Calculated properties

| compound | space group | case | theory | remark | result | experiment |
|---|---|---|---|---|---|---|
| calcium carbide (CaC2) | No. 139 | - | B3LYP | - | unit cell dimension a 3.932 Å; c 6.400 Å | a = 3.89, c = 6.38 Å (I, tetragonal) |
| chalcopyrite CdGeAs2 | I-42d | on the r2SCAN+rVV10 structure | HSE06 hybrid DFT | - | calculated direct gap E_g^dir 0.52 eV | band gap = 0.53 eV |
| fluorite-type titanium hydride | - | - | revPBE+D3 | - | unit cell dimension a 4.312 Å | a = 4.454 Å (CaF2 type) |
| Ba2TbNbO6 | I4/m | - | r2SCAN+D3 | of the electrons alone, at long wavelengths | refraction index 2.11; n_max − n_min 0.0150 | - |
| alpha-manganese molybdate | No. 12 | - | BLYP | - | formation energy -2.03 eV/atom | formation enthalpy = -1191.6 kJ/mol (monoclinic, 298 K) |
| double perovskite lanthanum magnesium titanate | - | - | DFT (PBE) | - | unit cell dimension a 5.584 Å; b-axis lattice constant 5.653 Å; c 9.683 Å; lattice parameter β 125.12 deg | a = 5.564 Å (powder XRD, on the paper's own axes) |
| rock-salt terbium nitride | - | - | PBEsol, Reuss's bound at 300 K, on the crystal relaxed again in that | - | bulk modulus K 166 GPa | bulk modulus = 176 GPa (high-pressure X-ray powder diffraction to 43 GPa) |
| barium manganite (BaMnO3) | No. 186 | - | r2SCAN meta-GGA | in its own antiferromagnetic order | total magnetic moment per atom 0.00 μB/atom | - |
| GdRh | Pm-3m | - | MACE-MPA-0 (a learned potential that was trained on PBE), at its own relaxed structure and not DFT's | - | formation energy -0.80 eV/atom | formation enthalpy = -140 kJ/mol (298 K, high temperature calorimetry) |
| pyrite-type osmium ditelluride | - | - | HSEsol | - | atomic volume 21.4 Å³ per atom | volume = 21.81 Å³/atom (diffraction) |
| CsCl-type TmCd | No. 221 | - | BEEF-vdW | - | P-wave velocity 3.23 km s⁻¹; transverse speed of sound 1.73 km s⁻¹; Debye temperature θ_D 189 K | - |
| zinc-blende boron arsenide | - | - | PBE+D3 | of the electrons alone, at long wavelengths | refraction index 3.12; n_max − n_min 0.000 | refractive index = 3.29 (zincblende, 298 K) |
| BaGd2ZnO5 | No. 62 | - | PBE0 | - | calculated direct gap E_g^dir 5.32 eV | - |
| half-Heusler TiNiSb | - | - | rVV10 | - | total magnetic moment per atom 0.00 μB/atom | - |
| wolframite-type MgWO4 | P2/c | - | HSE06 hybrid DFT | the highest of several in any direction | longitudinal-optical (LO) phonon frequency at the Brillouin zone center 945 cm⁻¹ | - |
| L21 Ru2HfSn | - | - | HSE06+D3 | - | calculated electronic band gap 0.37 eV | - |
| CsSmGeSe4 | No. 19 | - | PBE+D3 | 4f levels left out | calculated direct gap E_g^dir 1.62 eV | band gap = 2.2 eV (orthorhombic) |
| L12-ordered Mn3Ir | - | - | optB86b-vdW | - | formation energy -0.20 eV/atom | - |
| beta-NbPt3 | - | - | r2SCAN-L | - | atomic volume 16.0 Å³ per atom | volume = 15.35 Å³/atom (diffraction) |
| beryllium telluride (BeTe) | No. 216 | - | r2SCANh | - | elastic stiffness coefficient c33 103 GPa; elastic stiffness coefficient c44 53.7 GPa; elastic stiffness coefficient c66 53.7 GPa | - |
| NaCl-type rubidium hydride | - | - | rev-vdW-DF2 | - | formation energy -0.24 eV/atom | formation enthalpy = -52.3 kJ/mol (single crystal, 298 K) |
| rock-salt silver fluoride | No. 225 | - | SCAN | the same as its TO mode, since it is a metal in this method | longitudinal-optical (LO) phonon frequency at the Brillouin zone center 192 cm⁻¹ | zone-centre LO phonon = 9.6 THz (NaCl structure) |
| BaLa2In2S7 | No. 55 | single point on the r2SCAN geometry | r2SCAN with independent particles and HSE06's gap, where absorption reaches 1 per μm | - | calculated optical bandgap 2.58 eV | - |
| PbCrO4 | P21/c | - | r2SCAN meta-GGA | - | unit cell dimension a 6.805 Å; b-axis lattice constant 7.437 Å; c 8.741 Å; lattice parameter β 127.18 deg | b = 7.438 Å (single crystal, single-crystal X-ray diffraction, on the paper's own axes) |
| α-cesium chloride | No. 221 | - | DFT (PBE) | - | elastic stiffness coefficient c33 32.4 GPa; elastic stiffness coefficient c44 4.9 GPa; elastic stiffness coefficient c66 4.9 GPa | C44 = 8.04 GPa (CsCl type, single crystal, 298 K) |
| beta-gallium(II) sulfide | - | - | r2SCAN+D3 | - | bulk modulus K 36 GPa | bulk modulus = 37 GPa |
| L21 Rh2CuSn | - | - | DFT (PBE) | - | unit cell dimension a 6.216 Å | a = 6.146 Å (L21 Heusler, powder, 298 K) |
| CaZn2N2 | No. 164 | - | revPBE+D3 | - | formation energy -0.45 eV/atom | - |
| tetragonal CsPb2Br5 | - | - | revPBE+D3 | - | formation energy -1.20 eV/atom | - |
| Co2MnSn | No. 225 | - | DFT (PBE) | - | unit cell dimension a 5.989 Å | a = 6 Å (L2_1 Heusler, bulk) |
| B1 niobium carbide | - | - | r2SCAN+D3 | - | atomic volume 11.1 Å³ per atom | volume = 11.16 Å³/atom (diffraction) |
| perovskite NaOsO3 | - | - | optB88-vdW | - | unit cell dimension a 5.406 Å; b-axis lattice constant 7.593 Å; c 5.339 Å | a = 5.384, b = 7.58, c = 5.328 Å (synchrotron powder XRD, on the paper's own axes) |